Calculations on ordered Mg0.5Zn0.5CuO2 [Pmm2, no. 25] with r2SCAN+D3(BJ) yield a volume per atom of 10.6 Å³/atom.
With MACE-MPA-0 (machine-learned potential), we obtain for GdBi2O4Cl [P4/mmm, no. 123] (-1% biaxial strain in the (001) plane) a volume per atom of 17.4 Å³/atom. Measurements on unstrained GdBi2O4Cl (P4/mmm) find a volume of 16.75 Å³/atom (diffraction).
With GFN1-xTB (tight binding), we obtain for TiMo2TaS8 [P-6m2, no. 187] (remark: doubtful: it relaxed to a cell whose proportions differ from the given one's by over 8%) a volume per atom of 17.5 Å³/atom.
With r2SCAN+D3(BJ), we obtain for CH3SiNO [Pnma, no. 62] a volume per atom of 12.2 Å³/atom.
With rVV10, we obtain for C10H12N2O8Te2 [P-1, no. 2] a volume per atom of 10.9 Å³/atom.
With HSE06, we obtain for Ca2LaYAl4Si4 [C2/m, no. 12] a volume per atom of 21.9 Å³/atom.
Calculations on HfPd9Sn2 [P4/mmm, no. 123] with r2SCAN yield a volume per atom of 15.9 Å³/atom.
Calculations on Mn2IrCo3Ga2 [P-4m2, no. 115] with r2SCAN yield a volume per atom of 12.2 Å³/atom.